ordered Bi2Te1.5Se1.5 (space group R3m, No. 160) by r2SCAN+D4 -> ΔE_f -0.4 eV atom⁻¹
Mo2AlGe3 (space group P1), (11-2) surface by DFT-r2SCAN -> E_surf 1.7 J m⁻²
Pb7HfSn8Te16 (space group P1, No. 1) by r2SCANh -> ρ_calc 7.25 g cm⁻³, ΔE vs. competing phases 84 meV per atom
Tb2RhAl4Si2 (space group I4/mmm, No. 139) by DFT-r2SCAN -> ρ_calc 5.78 g cm⁻³, ΔE vs. competing phases -23 meV per atom, N(E_F) 0.26 per eV per atom
LiMgAlSe3(51-2) (space group Cm, No. 8) by DFT-r2SCAN -> E_surf 0.5 J m⁻²
ordered BeGeAs0.5P1.5 (space group C2, No. 5), point defect Be_{i} by the study of a defect in DD-RSH-CAM (with r2SCAN's lattice and size correction) -> depth of the defect donor level below the conduction band edge (DD-RSH-CAM functional) 0.47 eV, min(E_T − E_V, E_C − E_T) for the deepest defect level in DD-RSH-CAM 0.71 eV
In2Te3 (space group Imm2, No. 44) by DFT-HSE06 -> theoretical smallest direct band-gap energy E_g,dir 0.98 eV, theoretical band gap with SOC 0.85 eV; vs experimental value: In2Te3 (F-43m): smallest direct gap 1.14 eV (298 K); In2Te3 (α, F-43m): band gap 1.2 eV (0 K)
Ti4AgC3 (space group P6_3/mmc, No. 194) by DFT-r2SCAN -> atomic volume 12 Å^3/atom
Ba2Zr3S8 (space group C2/m, No. 12) by r2SCAN+rVV10 -> net spin moment 0.0 μ_B/atom
Mg4Hg11VS16 (space group Fmm2) by r2SCAN+rVV10 -> atomic volume 24 Å^3/atom
wurtzite-stannite Cu2CdGeS4 (space group Pmn2_1, No. 31) by r2SCANh -> theoretical band gap 1.6 eV; vs experimental value: band gap 2.05 eV (orthorhombic wurtzite-like, quoted from earlier experiment)
Ta2Mn (space group I4/mmm, No. 139) by DFT-r2SCAN -> bulk modulus 236 GPa